| Compound | Symmetry | Case | experiment | Method | Remark | Result |
|---|---|---|---|---|---|---|
| TiSnS4 | P3m1 | - | - | GLLB-SC | - | theoretical smallest direct gap 1.301 eV |
| TaNbO5 | Cmcm | - | - | HSE06@PBE | - | theoretical smallest direct gap 3.146 eV |
| Ti2WMoAl12 | P4/mmm | - | - | PET-OMat-S (machine-learned potential) | - | ΔE_f -0.31 eV per atom |
| Mg2ZrSnO6 | P4/mmm | - | - | PBE | without LO-TO splitting | highest-frequency Γ mode without LO–TO splitting 855 cm^-1 |
| CaCrGeO5 | C2/c | - | - | PBE+U | - | cell parameter a 6.726 angstrom; lattice parameter b 8.946 angstrom; unit-cell parameter c 7.104 angstrom; lattice angle β of the conventional cell 114.5 ° |
| SiPSe3 | P21/c | - | - | PBEsol | doubtful: it includes the strain energy of another functional's geometry | ΔE_f 0.00 eV per atom |
| BaTiO3 | Amm2 | -1% biaxial strain in the (010) plane | BaTiO3 (Amm2): a = 3.99, b = 5.669, c = 5.682 Å (diffraction, on the paper's own axes); unstrained BaTiO3 (P4mm): density = 6.017 g/cm³ | PBEsol | - | cell parameter a 3.922 angstrom; lattice parameter b 5.709 angstrom; unit-cell parameter c 5.647 angstrom; mass per unit volume 6.124 g/cm^3; avg. NN distance r_NN 2.067 angstrom; min. O–1NN distance 1.875 angstrom |
| ZrN | P63/mmc | -2% uniaxial strain along [1-100] | - | PBEsol | doubtful | average v_F 4.675 10⁵ m/s |
| CdHgSTe | P3m1 | uniaxial strain ε = +2.4% along [0001] | - | PBEsol | - | strain energy 3.049 meV/atom; uniaxial stress (tension positive) 1.464 GPa |
| TiCoCu2 | Pmmm | uniaxial ε_[100] = +1.5%, ε_⊥ = 0 | - | MACE-MPA-0 (machine-learned potential) | - | strain energy 1.552 meV/atom; uniaxial stress (tension positive) 2.564 GPa |
| Pd3AgAuIn | P3m1 | - | - | MACE-MPA-0 (machine-learned potential) | - | atomic volume 17.1 Å^3/atom |
| CsKBrI | P4mm | (100)-plane biaxial strain: -1% | - | HSE06@PBE | - | theoretical energy gap 4.94 eV |
| HfMoN2 | P-6m2 | - | - | SCAN | - | atomic volume 10.8 Å^3/atom |
| Mo4GaSe4S4 | Cm | -2.25% uniaxial strain along [001], other dimensions held | - | PBEsol | doubtful | electronic DOS in a window of about ±0.4 eV centered on the Fermi energy 0.324 states/eV per atom; spin polarization P close to the Fermi level -13.99 % |
| Zn2Re2O7 | Fd-3m | - | - | PET-OMat-S (machine-learned potential) | without LO-TO splitting | highest-frequency Γ mode without LO–TO splitting 732 cm^-1 |
| L12 Ni3Fe | Pm-3m | - | saturation moment per atom = 1.2 μB (Cu3Au type, ordered, approximate) | PBEsol | - | magnetic moment per atom 1.18 Bohr magnetons per atom |
| GaAl3N4 | Pm | +2.4% uniaxial strain along [100] | Al0.75Ga0.25N (alloy, wurtzite, P63mc): band gap = 5.25 eV (film, 300 K, deep-UV photoluminescence) | HSE06@PBE | - | theoretical energy gap 4.69 eV |
| CoAu2AgSn4 | P2/m | - | - | PBEsol | - | min. Ag–1NN distance 2.706 angstrom; longest Ag bond length in the first coordination shell 2.825 angstrom |
| MgAg2 | Fd-3m | - | - | PBEsol | without LO-TO splitting | highest-frequency Γ mode without LO–TO splitting 265 cm^-1 |
| FeZnCr4O8 | Cm | - | - | PBE+U | - | highest spin moment of any atom 3.720 Bohr magnetons |
| FeBS3 | R-3c | - | - | PBE | - | mass per unit volume 3.881 g/cm^3; avg. NN distance r_NN 1.899 angstrom; cell parameter a 5.534 angstrom; unit-cell parameter c 15.76 angstrom; average first-shell bond length around the S site 1.803 angstrom |
| CuSn5O6 | - | 2D sheet | - | PBE+D3(BJ)+U | - | electronic DOS in a window of about ±0.2 eV centered on the Fermi energy 0.127 states/eV per atom |
| La2WO6 | R-3 | - | - | HSE06 | - | theoretical smallest direct gap 4.342 eV |
| chalcopyrite ZnSnAs2 | - | - | - | PET-OMat-S (machine-learned potential) | - | energy difference ΔE with respect to the P3m1 phase -34.33 meV/atom |
| Ge2Si | C2/m | (001)-plane biaxial strain: -0.5% | - | PBEsol | - | lowest ω_opt(Γ) (< 0 if imaginary) 81.33 cm^-1 |
| W3SnS6Se2 | Pm | (001)-plane biaxial strain: +1% | - | rev-vdW-DF2 | - | electronic DOS in a window of about ±0.4 eV centered on the Fermi energy 0.183 states/eV per atom |
| InS | - | sheet, +4.5% uniaxial strain along a shortest lattice vector, other dimensions held | - | PBEsol | - | electron affinity (EA) 4.75 eV |
| SnGeN2 | R-3m | - | - | revPBE+D3(BJ) | doubtful: it includes the strain energy of another functional's geometry | ΔE_f 0.43 eV per atom |
| Ca3Ga | Fm-3m | 4 GPa | - | LDA | - | atomic volume 25.1 Å^3/atom |
| rhombohedral Sb | R-3m | R-3m starting geometry | - | r²SCAN+D3(BJ) | doubtful | electronic DOS in a window of about ±0.4 eV centered on the Fermi energy 0.179 states/eV per atom |
| FeCoPdMn | Pmmm | - | - | PBEsol | - | magnetic moment per atom 2.18 Bohr magnetons per atom |
| simple cubic As | - | - | As (amorphous): band gap = 1.18 eV (300 K) | optB86b-vdW | - | theoretical energy gap 0.00 eV |